Simulation summary

MgMnTe2 in No. 156 / PET-OMat-S (machine-learned potential) / volume 33.4 Å³ per atom
Sn2PbSi5 in Cmm2 / DFT-PBEsol / volume 25.4 Å³ per atom
Sc2Ga2AlN5 in R3m / DFT-PBEsol / volume 9.9 Å³ per atom
PbHg6Te7 in No. 160 / PBE+D3 / volume 37.6 Å³ per atom
InAlBi2 in No. 115 / DFT (LDA) / volume 34.1 Å³ per atom
δ-tungsten mononitride / DFT-PBEsol / volume 10.1 Å³ per atom; vs observed: volume 10.23 Å³/atom (diffraction)
SiGe in No. 25, +2.4% biaxial strain in the (001) plane / Tersoff (force field) / volume 21.9 Å³ per atom
NaVFeF7 in No. 63 / PBE+U / volume 12.8 Å³ per atom
Zr2Au in No. 139 / MACE-MPA-0 (machine-learned potential) / volume 21.1 Å³ per atom; vs observed: volume 20.52 Å³/atom (diffraction)
rhombohedral BTO, at 3 GPa / DFT-PBE / volume 13.2 Å³ per atom; vs observed: BaTiO3 (R3m) at ambient pressure: volume 12.84 Å³/atom (diffraction)
BaLa2ZrO6 in No. 14 / SevenNet-0+D3(BJ) (machine-learned potential) / volume 17.0 Å³ per atom
MgZnO2 in No. 166, +1.5% uniaxial strain along [0001] / DFT-PBE / volume 10.0 Å³ per atom
titanium orthosilicate in No. 82, +1% biaxial strain in the (110) plane / PET-OMat-S (machine-learned potential) / volume 21.1 Å³ per atom
RuCo3NiSi10 in No. 8 / GFN1-xTB (tight binding) / volume 14.4 Å³ per atom
Pt2PdNiSi4 in No. 6, -2.4% biaxial strain in the (100) plane / DFT-PBE / volume 14.2 Å³ per atom
InAlP2 in R3m, at 8 GPa / DFT-PBE / volume 21.4 Å³ per atom
iridium / DFT-PBEsol / volume 14.1 Å³ per atom; vs observed: volume 14.15 Å³/atom (diffraction)
Na6TiVO7 in No. 7 / PBE+U / volume 15.2 Å³ per atom
wurtzite gallium arsenide in No. 186, +1.5% biaxial strain in the (0001) plane / GFN1-xTB (tight binding) / volume 24.6 Å³ per atom; vs observed: unstrained GaAs (F-43m): volume 22.59 Å³/atom (diffraction)
PtOTe in P3m1 / rev-vdW-DF2 / volume 16.5 Å³ per atom
LaSc2LuO6 in R32 / SevenNet-0 (machine-learned potential) / volume 13.1 Å³ per atom
orthorhombic silicon diselenide, +1.5% biaxial strain in the (100) plane / PET-OMat-S+D3(BJ) (machine-learned potential) / volume 27.7 Å³ per atom; vs observed: unstrained SiSe2 (Ibam): volume 28.28 Å³/atom (diffraction)
ZrTi2VSi4 in No. 47 / DFT (LDA) / volume 14.2 Å³ per atom
BaPbSn2O6 in No. 123 / DFT-r2SCAN / volume 13.9 Å³ per atom
ErNi3Al9 in No. 155 / DFT-PBE / volume 16.1 Å³ per atom; vs observed: volume 16.05 Å³/atom (diffraction)
Ni2GeSi in Pmn21, +1.5% uniaxial strain along [100] / PET-OMat-S (machine-learned potential) / volume 12.9 Å³ per atom
barium zinc fluoride in No. 166 / PET-MAD-S 1.6 (machine-learned potential) / volume 14.9 Å³ per atom; vs observed: BaZnF4 (Cmc21): volume 14.83 Å³/atom (150 K, diffraction)
MnFe in No. 187 / DFT-PBEsol / volume 10.0 Å³ per atom
B20 NiSi in P213, +1.5% uniaxial strain along [110] / AM05 / volume 11.1 Å³ per atom; vs observed: unstrained NiSi (Pnma): volume 12.15 Å³/atom (diffraction)
Ga2AlBN4 in No. 6, -3% biaxial strain in the (001) plane / SevenNet-0 (machine-learned potential) / volume 9.4 Å³ per atom
HfNb3N4 in R-3m, at 6 GPa / PET-MAD-S 1.6 (machine-learned potential) / volume 10.8 Å³ per atom
Ba3CaF8 in Pm-3m / DFT-PBE / volume 18.8 Å³ per atom